Within optB86b-vdW, GdAlO3 perovskite in Pnma is found to have an a of 5.328 Å, a unit-cell parameter b of 7.464 Å and a c lattice constant of 5.257 Å. In the lab, GdAlO3 (Pnma) shows a = 5.305, b = 7.449, c = 5.254 Å (295 K, diffraction, on the paper's own axes).